DFT results

compound & symmetry & case & method & remark & theoretical bandgap [eV] & observed \\
\hline
rhombohedral Sr3YSi8 & R32 & - & r2SCAN meta-GGA & - & 0.00 & - \\
MnFe2PtNi8 & P4mm & - & WC & - & 0.00 & - \\
monoclinic CuCrOS & Pm & - & DFT (PBEsol) & - & 0.51 & - \\
hexagonal AlBNP & P-6m2 & -2.4% equibiaxial strain in (0001) & HSE06@PBE & - & 1.09 & - \\
tetragonal CsPbI2Br & P4/mmm & - & GW (G₀W₀@PBE) & - & 1.98 & - \\
rhombohedral RuCu4Al10 & R-3m & (0001) in-plane biaxial strain of +2.4%, no out-of-plane cell relaxation & DFT (PBE) & - & 0.00 & - \\
FeSeS & Pmn21 & +1.2% biaxial strain in the (100) plane & DFT (PBEsol) & - & 0.45 & - \\
monoclinic ordered Ga1.5Al0.5O3 & Cm & -0.75% equibiaxial strain in (010) & HSE06@PBE & - & 4.63 & Ga1.5Al0.5O3 (alloy, monoclinic beta, C2/m): band gap = 5.15 eV (film, XPS energy loss onset) \\
wurtzite ZnS & P63mc & -1.5% biaxial strain in the (0001) plane, other dimensions held & GW (G₀W₀@PBE) & - & 3.30 & unstrained ZnS (2H, P63mc): band gap = 3.91 eV (2 K, gap at Gamma) \\
rhombohedral SrMgCl4 & R-3m & - & DFT (PBE) & - & 3.78 & - \\
LiPF6 & R-3 & - & HSE06@PBE & - & 10.44 & - \\
Hf3Si3N8 & P-6 & on the lattice of Ge3Si3N8 & PBE0 & - & 2.87 & - \\
rhombohedral Na3Au3Sb2 & R-3m & - & RPBE & - & 0.00 & - \\
monoclinic In2GeHfO7 & Cm & - & HSE06@PBE & - & 4.14 & - \\
trigonal MgSnN2 & P3m1 & at the lattice parameters of MgGeN2 & HSE06 hybrid DFT & - & 1.51 & unstrained MgSnN2 (alloy, Fm-3m): band gap = 2.3 eV \\
monoclinic ZrO2 & C2/m & - & PBE0@PBE & - & 7.12 & ZrO2 (phase not stated): band gap = 5.8 eV (gate oxide) \\
orthorhombic VNbS4 & Cmmm & - & r2SCAN meta-GGA & - & 0.00 & - \\
rhombohedral Sc2CS & R3m & - & GW (G₀W₀@PBE) & - & 1.28 & - \\
tetragonal Ni2CuZn3 & P4/mmm & +2% equibiaxial strain in (110) & AM05 & - & 0.00 & - \\
CaLu2ZrCu4 & R-3m & +1.5% uniaxial strain along [0001] & DFT (PBEsol) & - & 0.00 & - \\
Ge4SSeTe2 & - & sheet, under an in-plane biaxial strain of +1.6% & HSE06@PBE & - & 1.25 & - \\
orthorhombic AgInCuSn & Pmn21 & [100], [010] shear strain component = +1.2% & DFT (PBEsol) & - & 0.00 & - \\
cubic Na3SbSe4 & - & -1.2% equibiaxial strain in (001) & GW (G₀W₀@PBE) & - & 2.02 & - \\
trigonal ordered Ge0.5Si0.5C & P3m1 & +2% equibiaxial strain in (0001) & HSE06 hybrid DFT & - & 2.73 & - \\
orthorhombic ordered Ge0.5Si0.5O2 & Imm2 & - & HSEsol & - & 6.17 & - \\
cubic Cu2IrGa & Fm-3m & - & DFT (PBE) & - & 0.00 & - \\
tetragonal PbHfO3 & P4mm & uniaxial strain ∥ [001]: +1.6% & rSCAN & - & 2.68 & unstrained PbHfO3 (perovskite, Pbam): band gap = 3.4 eV (optical measurement) \\
Hf2GeO6 & P-3m1 & - & HSE06@PBE & - & 3.49 & - \\
monoclinic ordered Sn0.25Ge0.625Si0.125 & Pm & - & HSE06 hybrid DFT & doubtful: the step to a band edge, which was taken from another method's bands, may not hold here & 0.00 & - \\
Ba2HfO4 & I4/mmm & - & PW91 & - & 3.48 & - \\
trigonal Be3CS & P3m1 & -2.4% equibiaxial strain in (0001) & DFT-LDA & - & 1.29 & - \\
tetragonal Y2ScInN4 & I-4m2 & +4.5% equibiaxial strain in (001) & r2SCAN+D3(BJ) & - & 1.12 & - \\